DFT results

rock-salt NaBr [Fm-3m]; PBEsol+D3(BJ) (remark: without LO-TO splitting); ω_max(Γ) 158 cm-1; vs experiment: NaBr (Fm-3m): highest zone-centre phonon 135 cm⁻¹ (film, far-infrared transmission)
Mg6CdO7 [R-3m, No. 166], at the lattice parameters of Mg6ZnO7; PBEsol; calculated VBM–CBM gap 2.84 eV
NbHfSTe3 [P3m1, No. 156], at the lattice parameters of NbReSTe3; r2SCAN+rVV10; density of electronic states g(E) within roughly 0.2 eV on either side of the Fermi level 0.696 states/eV per atom
W2MoReS8 [Imm2, No. 44], uniaxially strained by -1.2% along [100]; PBE+D3(BJ); longest W bond length in the first coordination shell 2.413 Å; average Poisson strain 0.266 %
In2Si2O7 [C2/m], +2% biaxial strain in the (001) plane; CHGNet 0.3.0 (machine-learned potential); total energy per atom referenced to zero strain 4.805 meV per atom; mean in-plane stress σ_∥ (positive = tensile) 2.992 GPa
LaScO3 [P-3m1, No. 164]; r2SCAN; m_e* 1.58 m0
Zr2InC MAX phase [P63/mmc, No. 194], uniaxially strained by -1% along [0001]; PET-OMat-S (machine-learned potential); cell volume per atom 18.4 Å³/atom
ZrS2, sheet, -0.75% uniaxial strain along a shortest lattice vector; PBE; min. optical phonon freq. at Γ (imag. as negative) 144.4 cm-1
Sb [Pm-3m]; PBEsol+D3(BJ); cell volume per atom 27.3 Å³/atom; vs experiment: volume 31.55 Å³/atom (diffraction)
TlGaBi2 [P4/mmm, No. 123], uniaxially strained by +1.6% along [100]; PBEsol; calculated VBM–CBM gap 0.00 eV
EuSiCO [P3m1, No. 156]; r2SCAN; net magnetization 1.53 Bohr magnetons per atom
PtS2, isolated sheet; PBE; ionization energy 6.36 eV
WS3 [P-421m]; HSEsol; calculated VBM–CBM gap 1.76 eV
TiO2 [Fd-3m]; PET-OMat-S+D3(BJ) (machine-learned potential); cell volume per atom 24.6 Å³/atom; vs experiment: TiO2 (P42/mnm): volume 10.38 Å³/atom (diffraction)
In3Al3PAs5 [P3m1, No. 156]; PET-OMat-S (machine-learned potential); elastic stiffness coefficient c44 27.27 GPa
MgSO [R3m, No. 160], under biaxial strain of +0.8% in the (0001) plane; PBEsol; unit-cell parameter a 3.584 Å; lattice parameter c 11.85 Å; mass density 2.735 g/cm³; avg. NN distance r_NN 1.888 Å; min. O–1NN distance 1.718 Å; longest O bond length in the first coordination shell 1.718 Å
hcp Rh, P = 3 GPa; rSCAN; cell volume per atom 13.8 Å³/atom; vs experiment: Rh (Fm-3m) at ambient pressure: volume 13.75 Å³/atom (diffraction)
ordered In0.75Al0.25N [P-43m, No. 215]; revPBE; E_f -0.22 eV per atom
HfTaMoC3 [P-3m1, No. 164], uniaxially strained by -2.25% along [11-20]; WC; calculated VBM–CBM gap 0.00 eV
purple plague (AuAl2) [Fm-3m, No. 225], at the lattice parameters of AuGa2; PET-MAD-S 1.6 (machine-learned potential); compression modulus 93 GPa
ordered Ga0.75Al0.25N [Pm, No. 6], P = 16 GPa; PBE; m_e* 0.25 m0
body-centered cubic Na; PBE+D4; cell volume per atom 37.5 Å³/atom; vs experiment: volume 37.98 Å³/atom (78 K, diffraction)
ordered InAs0.5Sb0.5 [P-4m2, No. 115], P = 3 GPa; PBE; cell volume per atom 31.0 Å³/atom
SnGe6SeTe6 [Cm, No. 8], +4.5% strain along the [100] axis, no transverse cell relaxation; PBEsol; m_e* 0.22 m0
Co3Au3Sn2 [Amm2, No. 38]; PBEsol; net magnetization 0.52 Bohr magnetons per atom
TlScS2 [P63/mmc, No. 194]; PBEsol; calculated lowest direct band-gap energy E_dir 1.522 eV
WMoSe4 [P-6m2], -1% biaxial strain in the (0001) plane; PBE+D3(BJ); calculated lowest direct band-gap energy E_dir 1.435 eV; vs experiment: unstrained WMoSe4 (alloy, P63/mmc): smallest direct gap 1.6 eV (80 K, reflectance)
ordered W0.25Mo0.75S2 [Pmm2, No. 25], under biaxial strain of -2% in the (010) plane; HSE06@PBE; calculated lowest direct band-gap energy E_dir 1.778 eV
AgCuS [Cmcm], +3% biaxial strain in the (001) plane, other dimensions held; PBEsol (remark: doubtful: it relaxed to a cell whose proportions differ from the given one's by over 8%); calculated lowest direct band-gap energy E_dir 0.875 eV; vs experiment: unstrained AgCuS (room-temperature orthorhombic (beta), Cmc21): band gap 0.9 eV (optical diffuse reflectance)
YTaO4 [C2/m, No. 12], uniaxially strained by -3% along [100]; HSE06@PBE; calculated lowest direct band-gap energy E_dir 6.050 eV; vs experiment: unstrained YTaO4 (C2/c): optical gap 5.0 eV (single crystal, absorption edge from Tauc plots of polarized transmittance)
Ta2Mo3Co3 [Amm2, No. 38], P = 5 GPa; PBE; unit-cell parameter a 4.354 Å; b-axis length 5.186 Å; lattice parameter c 10.09 Å; mass density 12.05 g/cm³; avg. NN distance r_NN 2.568 Å; min. Co–1NN distance 2.560 Å
Ge8SiC [Imm2, No. 44]; PBE; E_f 0.27 eV per atom